{"formula": "B2 RuAl", "sg": "Pm-3m", "xc": "GGA-PBE", "volume [Å³/atom]": 13.5, "measured": "volume 13.39 Å³/atom (diffraction)"}
{"formula": "CdMnSe2", "sg": "Pm", "xc": "r²SCAN", "volume [Å³/atom]": 27.0}